First-principles data

PBEsol gives ordered Ge₀.₇₅Si₀.₂₅ (#115) ((100) in-plane biaxial strain of -2%) (remark: doubtful: the gap is so narrow that the bands may be crossed or inverted) a calculated E_gap of 0.0 eV.
r2SCAN gives Cu₈Ag₂TaY (#160) ((0001) in-plane biaxial strain of +2%) a calculated E_gap of 0.0 eV.
HSE06@PBE gives ordered Sn₀.₅Si₀.₅O₂ (#31) a calculated E_gap of 4.0 eV.
HSEsol gives InYLi₂O₄ (#119) a calculated E_gap of 4.0 eV.
HSE03 gives cubic barium titanate (uniaxial [111] strain of -3.6%, laterally clamped) a calculated E_gap of 2.8 eV. When unstrained BaTiO3 (Pm-3m) is measured, the band gap is 3.41 eV (thermal gap from high-temperature equilibrium conductivity (above 600 C), conductivity minimum vs PO2).
r2SCAN gives Pb₂AlGaMn₂ (#99) (lattice parameters set to Mn₂GaAlSn₂ values) a calculated E_gap of 0.0 eV.
HSE06 gives a sheet of Bi3Sb3Se2STe6 (+4.5% uniaxial strain in its plane, at right angles to a shortest lattice vector) a calculated E_gap of 1.1 eV.
r2SCAN gives ordered W₀.₇₅Mo₀.₂₅ (#166) ((112̄0) in-plane biaxial strain of +1.2%) a calculated E_gap of 0.0 eV.
HSE06 predicts that H2O (P42nm) (+1.2% uniaxial strain along [001]) has a calculated E_gap of 7.6 eV. In the lab, unstrained H2O (ice, P63/mmc) shows an optical gap of 7.4 eV (ultraviolet absorption edge).
PBEsol gives lanthanum lutetium oxide (LaLuO₃) (#156) (lattice parameters set to YLuO₃ values) a calculated E_gap of 4.1 eV. Measurements on LaLuO3 (Pnma) find an optical gap of 5.6 eV (at an unstated temperature, on a single crystal).
PBEsol predicts that RbFe2Bi2 (I4/mmm) (no spin) has a calculated E_gap of 0.0 eV.
PBE predicts that MoWSSe₃ (#156) (uniaxial strain ∥ [112̄0]: +2%) has a calculated E_gap of 0.7 eV.
LDA (VWN) gives ordered TiGe₀.₅Si₁.₅ (#21) a calculated E_gap of 0.0 eV.
HSE06@PBE predicts that In6WO12 (R-3) (+1.5% biaxial strain in the (0001) plane, other dimensions held) has a calculated E_gap of 3.4 eV.
PBEsol predicts that Ti₅NbHf₂Si₈ (#25) ((010) in-plane biaxial strain of +1.2%) has a calculated E_gap of 0.0 eV.
HSE06 gives a nanosheet of ScSbSeTe₂ (biaxial in-plane strain ε = -1.2%) a calculated E_gap of 1.4 eV.
HSE06@PBE predicts that HI (Cmc21) has a calculated E_gap of 4.1 eV.
HSE06@PBE predicts that AgNbO3 (Cmcm) (-0.5% uniaxial strain along [001]) has a calculated E_gap of 2.9 eV. In experiments on unstrained AgNbO3 (Pbcm), the band gap is 2.8 eV (polycrystal, UV-vis absorption).
SCAN gives D022 zirconium trialuminide a calculated E_gap of 0.0 eV. In experiments on ZrAl3 (tetragonal, I4/mmm), the band gap is 0 eV (a metal, no gap).
PBE+D2 gives ordered Zn₀.₂₅Cd₀.₇₅Se (#121) (uniaxial strain ∥ [110]: -0.8%) a calculated E_gap of 0.7 eV.
HSE06@PBE predicts that beta-silicon nitride has a calculated E_gap of 5.8 eV. In experiments on Si3N4 (amorphous), the band gap is 5.0 eV (stoichiometric).
PBE predicts that Hf₂ScKSe₆ (#38) (remark: doubtful: the gap is so narrow that the bands may be crossed or inverted) has a calculated E_gap of 0.1 eV.
r2SCAN predicts that TiSi₃O₈ (#160) has a calculated E_gap of 4.8 eV.
LDA predicts that Sn₂GePb₅ (#25) ((001) in-plane biaxial strain of +2%) has a calculated E_gap of 0.0 eV.
GFN1-xTB (tight binding) gives a nanosheet of Ti₃Se₅S (biaxial in-plane strain ε = +1.5%) (remark: doubtful: so small a gap may close between the k-points) a calculated E_gap of 0.0 eV.
PBE0 predicts that Sr3HfTiO7 (I4mm) (+1.2% biaxial strain in the (001) plane) has a calculated E_gap of 4.0 eV.
PBEsol gives LiKS (#194) a calculated E_gap of 2.8 eV.
PBEsol+D3(BJ) predicts that fluorite-type In₂Au ((001) in-plane biaxial strain of -1%) has a calculated E_gap of 0.0 eV. In experiments on unstrained In2Au (Fm-3m), the band gap is 0 eV (a metal, no gap).
GW (G₀W₀@PBEsol) predicts that ordered Ga₀.₅Al₀.₅N (#156) has a calculated E_gap of 4.3 eV.
GW (G₀W₀@PBE) gives zinc-blende Si₀.₅Ge₀.₅ (#216) a calculated E_gap of 1.0 eV. When Si0.5Ge0.5 (alloy, amorphous) is measured, the optical gap is 1.43 eV (film, hydrogenated a-Si,Ge:H, about 50 at.% Ge, magnetron sputtered, Tauc plot).
PBE gives 3C-silicon carbide (#216) a calculated E_gap of 1.4 eV. In experiments on SiC (F-43m), the band gap is 2.2 eV (3C, bulk).
HSE06@PBE predicts that GeSn3Si2N8 (C2) has a calculated E_gap of 2.4 eV.